Computed values

* CuGeAsSe [R3m]: r2SCAN B0 70 GPa
* TbPO4 [P21/c]: r2SCAN (remark: 4f moments left out) net spin moment 0.0 Bohr magnetons per atom
* AgCuSe2 [C2/m]: r2SCAN+rVV10 enthalpy of formation -0.1 eV per atom
* sulvanite Cu3VS4 [P-43m]: r2SCAN ΔE_rxn for S(s) loss 1.01 eV per S atom, mass of sulfur liberated in step 1 relative to initial sample mass 23.1 %
* SrSm3Mn4O12 [Pm]: r2SCAN (remark: 4f moments left out) largest atomic magnetic moment 3.20 μ_B, magnetization 0.77 T, abs(P(EF)) 100 %, energetic preference for ferromagnetism over the lowest-lying alternative ordering 68 meV per magnetic atom
* InO(OH) [Pmn2_1]: r2SCAN+rVV10 cell volume per atom 10 Å^3/atom; vs experiment: volume 9.80 Å³/atom (diffraction)
* Ca4Ni3C5 [C2/m], (100) surface, no spin: r2SCAN E_surf 1.1 J/m2
* Hf2NiAl8(001) [P4/mmm], no spin: r2SCAN E_surf 1.6 J/m2
* SnV2O6 [P-31m]: PBEsol+DMFT at 600 K, paramagnetic mass enhancement m*/m from DFT+DMFT 2.30, coefficient of the T-linear electronic heat capacity per formula unit in DMFT 55.7 mJ/(mol K²), instantaneous local moment from dynamical mean-field theory 1.557 μ_B, long-time local moment from DMFT 0.71 μ_B, band gap of the paramagnetic state from DMFT 0.0 eV
* stannite Cu2MnSnS4 [I-42m]: r2SCAN+U net spin moment 0.0 Bohr magnetons per atom; vs experiment: saturation moment per atom 0.5875 μB (in a saturating field, 1.4 K, vibrating-sample magnetometry)
* chalcopyrite AgGaTe2(102): r2SCAN+rVV10 E_surf 0.4 J/m2
* Cd2GeSiP4 [I-4]: DD-r2SCANH with spin-orbit coupling theoretical bandgap energy 2.1 eV